Computed values

BaMg₂Si₂O₇ (Cmcm, no. 63) by r2SCAN, at 300 K with vibrations => mean atomic volume at T = 300 K (r²SCAN, lattice vibrations included) 14.11 Å³/atom; vs measured: BaMg2Si2O7 (C2/c): volume = 13.19 Å³/atom (diffraction)
V₂CrMnSi (R3m, no. 160) by r2SCAN, at 300 K with vibrations => mean atomic volume at T = 300 K (r²SCAN, lattice vibrations included) 12.51 Å³/atom
LaAlTeO6 (P312) by r2SCAN, at 300 K with vibrations => mean atomic volume at T = 300 K (r²SCAN, lattice vibrations included) 13.06 Å³/atom
spinel MgCo₂O₄ by r2SCAN, at 300 K with vibrations => mean atomic volume at T = 300 K (r²SCAN, lattice vibrations included) 9.52 Å³/atom
LiTi₂N₃ (Cmcm, no. 63) by r2SCAN, at 300 K with vibrations => mean atomic volume at T = 300 K (r²SCAN, lattice vibrations included) 11.28 Å³/atom
MgCu₃ (P6₃/mmc, no. 194) by r2SCAN, at 300 K with vibrations => mean atomic volume at T = 300 K (r²SCAN, lattice vibrations included) 13.23 Å³/atom
PtTiO₄ (I4₁md, no. 109) by r2SCAN, at 300 K with vibrations => mean atomic volume at T = 300 K (r²SCAN, lattice vibrations included) 10.79 Å³/atom
HfCu3 (Pmmn) by r2SCAN, at 300 K with vibrations => mean atomic volume at T = 300 K (r²SCAN, lattice vibrations included) 14.04 Å³/atom